Computed values

crystal & symmetry & case & theory & result & expt. \\
\hline
pyrite TiO$_{2}$ & - & - & rigid-ion Morse (force field) & Voigt–Reuss–Hill shear modulus 106.1 GPa; aggregate Young's modulus Y (VRH) 277.3 GPa; elastic modulus C$_{11}$ 387.8 GPa; elastic modulus C$_{12}$ 164.3 GPa; elastic modulus C$_{44}$ 102.5 GPa; ν$_{VRH}$ 0.306 & TiO2 (rutile, P42/mnm): shear modulus = 109.48 GPa (single crystal, 298 K, Hill average from single-crystal constants, Brillouin scattering), Young's modulus = 277 GPa; TiO2 (tetragonal): Poisson's ratio = 0.268 (293 K, polycrystal average from single-crystal data) \\
ZrMoCN & P3m1 & - & SevenNet-l3i5 (machine-learned potential) & Voigt–Reuss–Hill shear modulus 72.87 GPa; aggregate Young's modulus Y (VRH) 201.6 GPa; elastic modulus C$_{11}$ 366.8 GPa; elastic modulus C$_{12}$ 196.4 GPa; elastic modulus C$_{13}$ 283.4 GPa; elastic modulus C$_{33}$ 389.2 GPa & - \\
wurtzite AlSb & - & - & PBE & Voigt–Reuss–Hill shear modulus 28.48 GPa; aggregate Young's modulus Y (VRH) 71.76 GPa; elastic modulus C$_{13}$ 23.32 GPa; elastic modulus C$_{33}$ 105.5 GPa; elastic modulus C$_{44}$ 23.15 GPa & AlSb (F-43m): shear modulus = 33 GPa (polycrystal, 298 K), Young's modulus = 83 GPa (polycrystal, 298 K) \\
galena (PbS) & - & NaCl-type starting structure & LDA & Voigt–Reuss–Hill shear modulus 34.49 GPa; aggregate Young's modulus Y (VRH) 87.86 GPa; elastic modulus C$_{11}$ 162.5 GPa; elastic modulus C$_{12}$ 15.77 GPa; elastic modulus C$_{44}$ 19.69 GPa; ν$_{VRH}$ 0.274 & shear modulus = 32.6 GPa (galena), Young's modulus = 83.3 GPa (galena, isotropic mean value for mineral), C11 = 127 GPa (galena, single crystal, 298 K), C12 = 29.8 GPa (galena, single crystal, 298 K), C44 = 23 GPa (300 K), Poisson's ratio = 0.27 (polycrystal, PECS sintered) \\
CdCoO2 & Cmmm & - & MACE-MPA-0 (machine-learned potential) & Voigt–Reuss–Hill shear modulus 52.69 GPa; aggregate Young's modulus Y (VRH) 139.7 GPa; maximum zone-centre vibrational frequency of the computational cell 505.7 cm⁻¹; ν$_{VRH}$ 0.325; longitudinal acoustic velocity (polycrystalline average) 5.420 km s⁻¹; polycrystalline shear wave velocity 2.758 km s⁻¹ & - \\
Cs2TaNbO6 & Pmm2 & - & SevenNet-l3i5 (machine-learned potential) & Voigt–Reuss–Hill shear modulus 30.72 GPa; aggregate Young's modulus Y (VRH) 79.75 GPa & - \\
CuCd$_{5}$O$_{6}$ (copper cadmium oxide) & P31m & - & MACE-MPA-0 (machine-learned potential) & Voigt–Reuss–Hill shear modulus 15.96 GPa; aggregate Young's modulus Y (VRH) 45.34 GPa; elastic modulus C$_{11}$ 121.3 GPa; elastic modulus C$_{12}$ 90.74 GPa; elastic modulus C$_{13}$ 80.39 GPa; elastic modulus C$_{33}$ 109.7 GPa & - \\
CuMgS2 & P-4m2 & - & PET-OMat-S (machine-learned potential) & Voigt–Reuss–Hill shear modulus 11.17 GPa; aggregate Young's modulus Y (VRH) 31.70 GPa; elastic modulus C$_{11}$ 94.23 GPa; elastic modulus C$_{12}$ 43.47 GPa; elastic modulus C$_{13}$ 61.77 GPa; elastic modulus C$_{33}$ 68.46 GPa & - \\